Hf3SiC (No. 63) / DFT-r2SCAN / volume 16.3 Å³ per atom
AgGdSe2 (No. 109), at 1.5 GPa / DFT-PBEsol / change in volume -4.413 %
TaMoS2Se2 (No. 187) / rVV10 / theoretical band gap 0.00 eV
GaZnPd2Y4 (No. 166), on the lattice of Y4Cu2ZnGa / DFT-r2SCAN / elastic constant C33 130.9 GPa / elastic constant C44 28.92 GPa / Poisson's ratio (Hill average) 0.336 / longitudinal speed of sound in a polycrystal 4.361 km/s / transverse speed of sound in a polycrystal 2.167 km/s / elastic Debye temperature 258.8 K
Co3TaSi5 (No. 119) / DFT-PBEsol / elastic constant C33 289.9 GPa / elastic constant C44 91.58 GPa / Poisson's ratio (Hill average) 0.305 / longitudinal speed of sound in a polycrystal 6.740 km/s / transverse speed of sound in a polycrystal 3.568 km/s / elastic Debye temperature 501.0 K
hexagonal YSi2, -1% uniaxial strain along [0001] / mBEEF / volume 18.7 Å³ per atom [measured: unstrained YSi2 (P6/mmm): volume 17.53 Å³/atom (diffraction)]
BiFeO3 (P4mm), +1.2% uniaxial strain along [110] / r2SCAN+rVV10 / theoretical band gap 1.60 eV
CoSr2PO6 (No. 225) / PBEsol+DMFT / largest lasting moment of a d shell in the paramagnet 3.725 μB / largest instantaneous moment of a d shell 3.756 μB